First-principles data

[LDA] orthorhombic molybdenum boron carbide [Cmcm], compare: mixture: volume in LDA = 10.01 Å³ per atom, formation energy in LDA = -0.343 eV per atom
[LDA] tetragonal Rh2CaP2 [I4/mmm], compare: structure: volume in LDA = 14.93 Å³ per atom, formation energy in LDA = -1.085 eV per atom
[LDA] Zr8P7 [Fm-3m], compare: mixture: volume in LDA = 18.40 Å³ per atom, formation energy in LDA = -1.359 eV per atom
[LDA] tetragonal Be2CuBS4 [I-4], compare: mixture: volume in LDA = 13.67 Å³ per atom, formation energy in LDA = -0.766 eV per atom
[LDA] hexagonal BiSr [P63/mmc], compare: mixture: volume in LDA = 36.95 Å³ per atom, formation energy in LDA = -0.902 eV per atom
[LDA] tetragonal barium fluorohydride [P4/nmm], compare: mixture: volume in LDA = 16.13 Å³ per atom, formation energy in LDA = -2.335 eV per atom
[LDA] rhombohedral Al7Cu4Ru [R-3m], compare: mixture: volume in LDA = 13.88 Å³ per atom, formation energy in LDA = -0.312 eV per atom
[LDA] orthorhombic calcium metaborate [Pbcn], compare: structure: volume in LDA = 10.43 Å³ per atom, formation energy in LDA = -3.010 eV per atom [experiment: volume = 10.98 Å³/atom (diffraction), formation enthalpy = -2077 kJ/mol (298 K)]
[LDA] monoclinic PdBeLiBr5 [Pm], compare: mixture: volume in LDA = 23.41 Å³ per atom, formation energy in LDA = -0.852 eV per atom
[LDA] trigonal BiPbTe [P3m1], compare: mixture: volume in LDA = 31.66 Å³ per atom, formation energy in LDA = 0.006 eV per atom
[LDA] monoclinic ThC4 [C2/m], compare: mixture: volume in LDA = 11.66 Å³ per atom, formation energy in LDA = -0.125 eV per atom
[LDA] tetragonal TiSiS [P4/nmm], compare: mixture: volume in LDA = 14.10 Å³ per atom, formation energy in LDA = -1.134 eV per atom
[LDA] NiAs-type IrTe, compare: mixture: volume in LDA = 19.61 Å³ per atom, formation energy in LDA = 0.086 eV per atom [experiment: volume = 18.09 Å³/atom (diffraction)]
[LDA] gamma''-Ni3Nb [I4/mmm], compare: structure: volume in LDA = 11.58 Å³ per atom, formation energy in LDA = -0.342 eV per atom [experiment: volume = 12.14 Å³/atom (diffraction); Ni3Nb (Pmmn): formation enthalpy = -130 kJ/mol (give or take 0.049, by calorimetry)]
[LDA] tetragonal VTaH3 [P4/nmm], compare: mixture: volume in LDA = 7.56 Å³ per atom, formation energy in LDA = -0.355 eV per atom
[LDA] LaRu2P2 [I4/mmm], compare: elements: volume in LDA = 16.75 Å³ per atom, formation energy in LDA = -1.098 eV per atom
[LDA] tetragonal PbAg2Br4 [I4/mmm], compare: mixture: volume in LDA = 26.28 Å³ per atom, formation energy in LDA = -0.457 eV per atom
[LDA] BaAl2TeI6 [P1], compare: mixture: volume in LDA = 38.77 Å³ per atom, formation energy in LDA = -0.929 eV per atom
[LDA] cubic Laves phase Be2Cu, compare: mixture: volume in LDA = 8.42 Å³ per atom, formation energy in LDA = -0.155 eV per atom
[LDA] AlZr2C MAX phase [P63/mmc], compare: mixture: volume in LDA = 16.66 Å³ per atom, formation energy in LDA = -0.703 eV per atom